Simulation summary

With GGA-PBEsol, we obtain for hexagonal close-packed silver (+1% biaxial strain in the (0001) plane) an average DOS within approximately ±0.2 eV of the Fermi level of 0.291 states/eV per atom, a Fermi-surface average of v$_{F}$ of 12.82 10⁵ m/s, a direction-averaged Drude plasma frequency of 8.944 eV, a Drude ħω_p (ab-plane component) of 8.884 eV, a ħω_p,c of 9.061 eV and a direction-averaged ρλ of 8.314 10⁻¹⁶ Ω m². Experiment gives unstrained Ag (Fm-3m) a plasma energy of 9.2 eV (Drude fit with constant interband permittivity) and a plasma energy of 9.01 eV. Experiment gives unstrained Ag (phase not stated) a plasma energy of 9.01 eV (Drude fit to measurements, epsilon infinity taken as 1).
With GGA-PBE, we obtain for layered LiRhO$_{2}$ [R-3m] an effective mass of electrons of 1.11 m0.
Calculations on Hf2CN [P4/mmm] with r²SCAN yield an average DOS within approximately ±0.2 eV of the Fermi level of 0.207 states/eV per atom and a Fermi-surface average of v$_{F}$ of 9.523 10⁵ m/s.
Calculations on Ge$_{2}$Si [Fm-3m] with r²SCAN yield a theoretical E$_{gap}$ of 0.00 eV.
With revPBE, we obtain for CsSbF6 [R-3] (on the lattice of CsBrF6) an effective mass of electrons of 0.94 m0.
Calculations on hexagonal molybdenum phosphide (at 16 GPa) with GGA-PBEsol yield a resistivity–mean free path product in the basal plane of 11.95 10⁻¹⁶ Ω m² and a c-axis resistivity–mean free path product of 8.657 10⁻¹⁶ Ω m².
With GGA-PBEsol, we obtain for rutile SnO2 [P42/mnm] (at 4 GPa) a theoretical E$_{gap}$ of 1.09 eV. Experiment gives SnO2 (rutile, P42/mnm) at ambient pressure a band gap of 3.8 eV (powder, UV-vis-NIR diffuse reflectance).
With GGA-PBEsol, we obtain for Y2Si [R-3m] an average DOS within approximately ±0.2 eV of the Fermi level of 1.121 states/eV per atom, a Fermi-surface average of v$_{F}$ of 2.477 10⁵ m/s, a direction-averaged Drude plasma frequency of 2.794 eV, a Drude ħω_p (ab-plane component) of 2.777 eV, a ħω_p,c of 2.827 eV and a direction-averaged ρλ of 21.35 10⁻¹⁶ Ω m².
Calculations on Ti$_{2}$CN [R-3m] with DFT-LDA yield a volume per atom of 9.4 A^3/atom.
Calculations on AlN [F-43m] with DFT-LDA yield a bulk modulus B of 211 GPa. In experiments on AlN (wurtzite, P63mc), the bulk modulus is 208 GPa.
Calculations on ω-titanium with PET-OMAD-S (machine-learned potential) (remark: without LO-TO splitting) yield a highest optical phonon frequency at Γ of 204 1/cm.
With r²SCAN, we obtain for V$_{3}$Ge [Pm-3n] (on the lattice of V3Sn) an average DOS within approximately ±0.2 eV of the Fermi level of 1.338 states/eV per atom.
With DFT-LDA, we obtain for antiperovskite Ti$_{3}$InC [Pm-3m] a volume per atom of 14.4 A^3/atom.
With PET-OMAD-S (machine-learned potential), we obtain for rock-salt ZrN [Fm-3m] a volume per atom of 11.8 A^3/atom. Measurements on it find a volume of 11.99 Å³/atom (diffraction).
With DFT-LDA, we obtain for Al$_{3}$PAs$_{2}$ [I-4m2] a bulk modulus B of 80 GPa.
With GGA-PBEsol, we obtain for rock-salt NaF [Fm-3m] a volume per atom of 12.4 A^3/atom. In experiments on it, the volume is 12.44 Å³/atom (303 K, diffraction).
With GLLB-SC, we obtain for Li8PtO6 [R-3] a directionally averaged hole effective mass (harmonic mean) of 3.139 m0.
With GGA-PBEsol, we obtain for zinc-blende AlP [F-43m] (+1.5% biaxial strain in the (001) plane) a minimum optical phonon frequency ω$_{min}$ at the Γ point (imaginary modes negative) of 425.5 1/cm, an isotropic average of the lattice thermal conductivity tensor at 300 K of 85.73 W/(m·K), a lattice thermal conductivity perpendicular to the c axis at 300 K of 87.93 W/(m·K), a κ$_{L}$ along the c axis at 300 K of 81.35 W/(m·K) and a directionally averaged lattice thermal conductivity at 300 K without isotope scattering of 85.73 W/(m·K). Experimentally, unstrained AlP (cubic, F-43m) has a thermal conductivity of 92 W/(m K). Experimentally, unstrained AlP (sphalerite, F-43m) has a thermal conductivity of 92 W/(m K) (300 K). Experimentally, unstrained AlP (zincblende, F-43m) has a thermal conductivity of 90 W/(m K) (298 K).
Calculations on L21 ScCu$_{2}$Al with GGA-PBEsol yield a mass density of 5.729 g/cm³, an average distance from each atom to its closest neighbor of 2.656 Å, a cell parameter a of 6.133 Å and an average nearest-neighbor distance at the 8-coordinate Cu site of 2.656 Å. As measured, ScCu2Al (Fm-3m) has a = 6.199 Å.
Calculations on Au2S [Pn-3m] (+2% biaxial strain in the (001) plane) with GGA-PBEsol (remark: without LO-TO splitting) yield a highest optical phonon frequency at Γ of 410 1/cm.
With DFT-LDA, we obtain for WRe [Pm-3m] a volume per atom of 14.9 A^3/atom.
With AM05, we obtain for NaAgBr2 [P4/mmm] a directionally averaged hole effective mass (harmonic mean) of 0.586 m0.
With vdW-DF, we obtain for NbMo [Cmme] a volume per atom of 17.4 A^3/atom.
With PBE+D4, we obtain for zinc blende gallium phosphide [F-43m] (-3% biaxial strain in the (111) plane, other dimensions held) a theoretical E$_{gap}$ of 1.31 eV. In experiments on GaP (F-43m), the band gap is 2.2 eV (p-type).
Calculations on silver indium telluride chalcopyrite with PET-OMAD-S (machine-learned potential) yield a volume per atom of 33.2 A^3/atom. Experimentally, it has a volume of 33.02 Å³/atom (diffraction).
Calculations on PdAsS [P2$_{1}$3] with PET-OMAD-S (machine-learned potential) yield a bulk modulus B of 110 GPa.
With r²SCAN, we obtain for Hf$_{2}$TaC$_{2}$N [P-3m1] a resistivity–mean free path product in the basal plane of 10.98 10⁻¹⁶ Ω m², a c-axis resistivity–mean free path product of 23.30 10⁻¹⁶ Ω m², a polycrystalline Poisson's ratio ν (Hill average) of 0.213, a polycrystalline P-wave velocity of 6.358 km/s, a transverse elastic wave velocity in the polycrystal of 3.838 km/s and a Θ$_{D}$ (elastic) of 556.0 K.
Calculations on PbMgSe$_{2}$ [R-3m] with DFT-LDA yield a volume per atom of 23.7 A^3/atom.
Calculations on ordered Ge$_{0.25}$Si$_{0.75}$ [P-4m2] with GGA-PBEsol yield a volume per atom of 20.6 A^3/atom.
Calculations on magnesium silicide (Mg$_{2}$Si) [Fm-3m] (+2.4% uniaxial strain along [111]) with rSCAN yield a volume per atom of 21.4 A^3/atom. As measured, unstrained Mg2Si (Fm-3m) has a volume of 21.34 Å³/atom (diffraction).
Calculations on NaAlSi [P4/nmm] (-2% biaxial strain in the (001) plane) with SevenNet-0 (machine-learned potential) yield an E$_{strain}$ of 3.482 meV per atom and an average of the two in-plane principal stresses (tension taken as positive) of -1.354 GPa.
With DFT-LDA, we obtain for octalithium plumbate (Li$_{8}$PbO$_{6}$) [R-3] an effective mass of electrons of 0.71 m0.